Task: estimate the GW (G0W0 from r²SCAN) result for Cd(Na) (site 2 of 2) in ordered Na₀.₇₅Li₀.₂₅I in Cmmm (1 in 12).
Answer: calculated width of the largest electronic gap close to E_F 2.511 eV and calculated highest occupied to lowest unoccupied eigenvalue gap 1.580 eV

Q: What does DFT (PBEsol) give for ordered Ba₀.₇₅Ca₀.₂₅Se in Cmmm?
A: The hole conductivity effective mass (directional harmonic mean) is 0.430 m0.

Task: estimate the HSE06 hybrid DFT result for neutral V(O) in Ba₂YHfO₆ in Fm3̄m (40-atom cell).
Answer: mean density of states in a window of roughly ±0.4 eV centred on E_F 0.496 states/eV per atom

Task: estimate the r²SCAN+D3(BJ) result for I(S) (site 2 of 2) in 3R-MoS₂ (1 in 32).
Answer: substitutional energy 2.36 eV

Task: estimate the HSE12 result for AgCu6In in P-6m2.
Answer: mean density of states in a window of roughly ±0.4 eV centred on E_F 0.186 states/eV per atom

Q: What does r2SCAN meta-GGA give for MnAt₂ in C2/m?
A: The largest local spin magnetic moment μ_spin is 4.634 Bohr magnetons.

Q: What does DFT (PBEsol) give for the (001) surface of Mg5ZnGa6 in Immm (6.3 Å film)?
A: The workfunction is 3.83 eV.

Q: What does r2SCAN meta-GGA give for neutral V(Te) in CoTeBr in Cm (36-atom cell) (remark: doubtful)?
A: The total spin magnetic moment of the cell is 4 Bohr magnetons and the largest local spin magnetic moment μ_spin is 1.689 Bohr magnetons.

Q: What does DFT (PBEsol) give for Zr₂Ti₂Al₃ in Cmmm?
A: The mean density of states in a window of roughly ±0.4 eV centred on E_F is 0.675 states/eV per atom.

Task: estimate the r²SCAN+rVV10 result for the (110) face of Pt₄NiAu in P4/mmm (7.8 Å film) (remark: doubtful: it includes the strain energy of another functional's geometry).
Answer: γ_surf 2.35 J m-2

Task: estimate the PET-MAD-S 1.6 (machine-learned potential) result for TaC in P6̄2m.
Answer: cell volume per atom 12.2 Å^3/atom
Experimentally, TaC (Fm-3m) has a volume of 11.04 Å³/atom (diffraction).

Q: What does r2SCAN meta-GGA give for the (010) face of ordered Cs₀.₅K₀.₅C in Pnma (14.6 Å film)?
A: The electron affinity is 0.52 eV.

Task: estimate the DFT (PBEsol) result for Pb7S3Se2Te2 in P1.
Answer: lattice parameter a 4.322 Å, lattice parameter b 9.676 Å and length of lattice vector c 10.57 Å

Q: What does r²SCAN+SOC give for the (101) surface of Ca3W2N6 in I4/mmm (7.6 Å film)?
A: The E_vac − E_VBM is 4.40 eV.

Task: estimate the r2SCAN meta-GGA result for Pt substituting for Sb in rhombohedral Sb in R-3m (1 in 32).
Answer: lattice parameter a 4.283 Å, length of lattice vector c 11.54 Å, average distance from the dopant site to its 6 nearest neighbors 2.803 Å and volumetric strain based on volume per atom -3.232 %

Q: What does HSE06 hybrid DFT give for the (112̄0) face of GaAl₃As₂Sb₂ in P3m1 (8.3 Å film)?
A: The γ_surf is 0.51 J m-2.

Task: estimate the MACE-MPA-0 (machine-learned potential) result for AgAuSn₂Sb₂ in P4̄m2.
Answer: compression modulus 57 GPa

Task: estimate the RS-DDH result for Sb(Se) in KBiSeTe in R3m (1 in 7).
Answer: calculated width of the largest electronic gap close to E_F 0.925 eV, total spin magnetic moment of the cell 1 Bohr magnetons and largest local spin magnetic moment μ_spin 0.286 Bohr magnetons

Task: estimate the rev-vdW-DF2 result for V₂IrRh₅ in Amm2.
Answer: mean density of states in a window of roughly ±0.4 eV centred on E_F 0.693 states/eV per atom

Q: What does r²SCAN+D3(BJ)-ATM give for Y₂RhSi₃ in P6₃/mmc?
A: The E_form is -1.04 eV atom⁻¹.

Task: estimate the DFT (PBEsol) result for neutral v(O) (site 1 of 4) in MnVP₂O₈F₂ in P1̄ (28-atom cell, from the pure elements).
Answer: formation energy 3.12 eV

Q: What does DFT-LDA give for the (101) surface of TaAl6 in I4/mmm (8.4 Å film) (remark: doubtful: it includes the strain energy of another functional's geometry)?
A: The γ_surf is 1.54 J m-2.

Q: What does HSE12 give for neutral V(Pt) in LaPt₂Al₃ in P6/mmm (36-atom cell)?
A: The mean density of states in a window of roughly ±0.4 eV centred on E_F is 0.390 states/eV per atom.

Q: What does r2SCAN meta-GGA give for the (110) face of Y₃PSb₂ in I4/mmm (11.9 Å film)?
A: The workfunction is 4.05 eV.

Task: estimate the r2SCAN meta-GGA result for Cl(O) (next to 4 Mg and 2 Ni) in MgNiO₂ in Pmmm (1 in 24).
Answer: lattice parameter a 2.994 Å, lattice parameter b 2.994 Å, length of lattice vector c 4.200 Å, average distance from the dopant site to its 6 nearest neighbors 2.297 Å and volumetric strain based on volume per atom 3.371 %

Q: What does HISS give for the (110) surface of Sc3TiIr4 in P4/mmm (4.4 Å film)?
A: The mean density of states in a window of roughly ±0.2 eV centred on E_F is 0.317 states/eV per atom.

Task: estimate the r2SCAN meta-GGA result for HfNb₂B₄ in Immm.
Answer: lattice parameter a 3.159 Å, lattice parameter b 3.358 Å, length of lattice vector c 14.17 Å, density 9.006 g/cc, mean NN distance 2.093 Å and avg. distance from Hf to its 12 NNs 2.495 Å

Q: What does DFT (PBEsol) give for the (110) face of GdPtSi in I4₁md (7.2 Å film)?
A: The γ_surf is 1.43 J m-2.

Task: estimate the r²SCAN+D3(BJ) result for Ge substituting for P (site 2 of 5) in SbP5 in Cm (1 in 30).
Answer: lattice parameter a 12.96 Å, lattice parameter b 3.525 Å, length of lattice vector c 5.633 Å, average distance from the dopant site to its 3 nearest neighbors 2.428 Å and volumetric strain based on volume per atom -1.029 %

Q: What does rev-vdW-DF2 give for W(Ti) in D022 TiAl₃ (1 in 9)?
A: The mean density of states in a window of roughly ±0.4 eV centred on E_F is 0.409 states/eV per atom.

Q: What does DFT (PBEsol) give for the (112̄0) face of PtCoGe in P3m1 (4.0 Å film)?
A: The mean NN distance is 2.412 Å, the film thickness (nucleus to nucleus) is 2.351 Å and the shortest interatomic distance d_min is 2.296 Å.

Q: What does r²SCAN+rVV10 give for neutral V(Pt) in MoPtNi₄ in F4̄3m (24-atom cell, from the pure elements)?
A: The formation energy is 3.17 eV.